{"formula": "ordered In0.5Al0.5Sb", "sg": "P-4m2", "xc": "PBEsol", "c44 [GPa]": 31.47, "Poisson's ratio (Voigt–Reuss–Hill average)": 0.284, "aggregate compressional wave velocity VP [km s⁻¹]": 4.012, "isotropic aggregate VS [km s⁻¹]": 2.205, "Debye temperature ΘD from the average sound velocity [K]": 230.9}
{"formula": "MoRb4Se2S2", "sg": "Cmm2", "xc": "PET-OMat-S (machine-learned potential)", "ΔEf [eV atom⁻¹]": -0.85}
{"formula": "Sn3SSe5", "sg": "R3", "xc": "HSE06@PBE", "calculated minimum direct band gap [eV]": 1.401, "measured": "Sn3SSe5 (alloy, P-3m1): optical gap 1.41 eV (300 K, piezoreflectance)"}
{"formula": "ordered In0.5Al0.5N", "sg": "P3m1", "case": "(11-20) surface plane, film 4.9 angstroms in thickness", "xc": "PBE0@PBE", "calculated band gap [eV]": 2.53, "measured": "In0.5Al0.5N (alloy, wurtzite, P63mc): optical gap 2.56 eV (film, sputtered on sapphire, degenerate n-type 10^20-10^21 cm-3, Burstein-Moss shifted)"}
{"formula": "HgGeSe2", "sg": "Pmn21", "xc": "LAK", "remark": "doubtful: it includes the strain energy of another functional's geometry", "ΔEf [eV atom⁻¹]": 0.02}
{"formula": "magnesium monoxide", "sg": "Fm-3m", "case": "(001) surface plane, film 6.3 angstroms in thickness", "xc": "PBE+D2", "calculated minimum direct band gap [eV]": 3.515, "measured": "bulk MgO (rock salt, Fm-3m): band gap 7.7 eV"}
{"formula": "zinc-blende GaAs", "sg": "F-43m", "case": "(110) surface, 8.2 Å film", "xc": "HSE06@PBE", "valence band maximum below the vacuum level [eV]": 5.32, "measured": "ionisation energy 5.47 eV ((110) face, 300 K, photoelectric threshold)"}
{"formula": "rutile vanadium(IV) oxide", "xc": "PBEsol", "cell volume per atom [Å³ per atom]": 9.6, "measured": "volume 9.77 Å³/atom (diffraction)"}